Computed values

* CoFe [Pm-3m], +1% uniaxial strain along [111]: rSCAN V/N 11 Å³ per atom; vs expt.: unstrained CoFe (Pm-3m): volume = 11.66 Å³/atom (diffraction)
* TiSi5N8 [I-4], at 9 GPa: HSE06 computed smallest direct gap 4.369 eV
* titanium(IV) oxide [P3221], +1.6% uniaxial strain along [1-100]: Buckingham (force field) V/N 21 Å³ per atom; vs expt.: unstrained TiO2 (P42/mnm): volume = 10.41 Å³/atom (diffraction)
* LiCuBr2, sheet, +1% uniaxial strain in its plane, at right angles to a shortest lattice vector, other dimensions held: PBE computed smallest direct gap 2.296 eV